In experiments on unstrained Ta3AlC2 (P63/mmc), the volume is 13.18 Å³/atom (293 K, diffraction). GGA-PBE gives Ta3AlC2 MAX phase (-1.5% biaxial strain in the (0001) plane) a volume of 13.1 Å³/atom.

LDA gives PbGe7 in Pmm2, orthorhombic a volume of 23.6 Å³/atom.

GGA-PBE gives HfZrTi2O8 in P-4m2, tetragonal a volume of 10.8 Å³/atom.

GGA-PBEsol gives MoW2N3 in I4/mmm, tetragonal a volume of 10.2 Å³/atom.